First-principles data

Crystal; Space group; Case; Functional; Remark; Result; measured
magnesium niobium oxide (Mg3Nb6O11); P-3m1, No. 164; biaxially strained by -0.75% in the (0001) plane; MACE-MPA-0 (machine-learned potential); -; volume 12 Å³ per atom; unstrained Mg3Nb6O11 (P-3m1): volume 11.80 Å³/atom (diffraction)
In3AsS3; Cm, No. 8; biaxially strained by -0.75% in the (010) plane; HSE06; -; theoretical band gap 1.3 eV; -
CoPt2Ni8 intermetallic; C2/m, No. 12; -; GGA-PBEsol; -; energy of formation 0.0 eV per atom; -
TbRu4Au intermetallic; F-43m, No. 216; -; SevenNet-0 (machine-learned potential); without LO-TO splitting; top optical phonon 267 cm⁻¹; -
Co8Ag intermetallic; I4/mmm, No. 139; -; PBEsol+DMFT; -; "largest lasting moment of a d shell in the paramagnet 1.217 μB; largest instantaneous moment of a d shell 1.734 μB; mass enhancement of the quasiparticles 3.767"; -
W7Co6 intermetallic; R-3m, No. 166; -; HSEsol; -; density of states within about 0.4 eV of the Fermi level 0.520 states/eV per atom; -
silver scandium aluminum oxide (AgSc2AlO5); P3m1, No. 156; -; r²SCAN; doubtful: it includes the strain energy of another functional's geometry; energy of formation -2.8 eV per atom; -
TiPtGa intermetallic; P6_3/mmc, No. 194; -; LDA; -; density of states within about 0.2 eV of the Fermi level 0.618 states/eV per atom; -
LaY2In3Se6; C2/m; C2/m order with 67% unlike pairs; HSE06; -; volume 30 Å³ per atom; -
MgCo6GaC2; Fm-3m; +3% uniaxial strain along [111], other dimensions held; r²SCAN; -; theoretical band gap 0.0 eV; -
molybdenum platinum silicide (MoPt3Si5); P3m1, No. 156; -; LDA; doubtful: it includes the strain energy of another functional's geometry; energy of formation -0.4 eV per atom; -
Xe; Im-3m, No. 229; -; QSGW; -; "onset of strong absorption (10 per μm) 10.73 eV; reflectance at 589 nm 3.066 %; refractive index at 589 nm 1.425; extinction coefficient at 589 nm 0.000; refractive index at 193 nm 1.504; extinction coefficient at 193 nm 0.000"; Xe (solid, Fm-3m): refractive index 1.443 (at 546.1 nm, solid at the triple point)